We ran PET-OMat-S (machine-learned potential) on Mg₅Cd₂S₄Se₃ (space group R3m, No. 160) (remark: without LO-TO splitting) and found that its highest Γ-point phonon frequency is 371 cm⁻¹.

When Ni₆PdFe (space group P4/mmm, No. 123) is calculated with r2SCAN (remark: without LO-TO splitting), the highest Γ-point phonon frequency is 279 cm⁻¹.

We ran PBEsol on PtCo₂Mo (space group P4/mmm, No. 123) (remark: without LO-TO splitting) and found that its highest Γ-point phonon frequency is 221 cm⁻¹.

We ran HSE06 on Cr2SnC (space group R3m) (remark: without LO-TO splitting) and found that its highest Γ-point phonon frequency is 425 cm⁻¹.

We ran rVV10 on MnOBr (space group Pmmn, No. 59) (remark: without LO-TO splitting) and found that its highest Γ-point phonon frequency is 589 cm⁻¹.

We ran PBEsol on scheelite-type NaO₄I ((001) plane strained biaxially by +1%, remaining dimensions unchanged) (remark: without LO-TO splitting) and found that its highest Γ-point phonon frequency is 809 cm⁻¹. Experiment gives unstrained NaO4I (I41/a) a highest zone-centre phonon of 847.3 cm⁻¹ (powder, 293 K, Raman).

When AuBe5-type Ni₅U (biaxial ε∥ = +4.5%, (111) plane) is calculated with BEEF-vdW (remark: without LO-TO splitting), the highest Γ-point phonon frequency is 363 cm⁻¹.

When CrTl₂FCl₃ (space group Immm, No. 71) is calculated with CHGNet 0.3.0 (machine-learned potential) (remark: without LO-TO splitting), the highest Γ-point phonon frequency is 230 cm⁻¹.